DFT results

cubic Ca2Pd6B (space group Fm-3m) by rVV10 (remark: doubtful: it includes the strain energy of another functional's geometry) → heat of formation -0.65 eV atom⁻¹
monoclinic C10H10O2S2 (space group C2/c), biaxially strained by +1.5% in the (010) plane by HSE06+D3 → cell volume per atom 10.7 Å³/atom [measured: unstrained C10H10O2S2 (C2/c): volume 10.54 Å³/atom (153 K, diffraction)]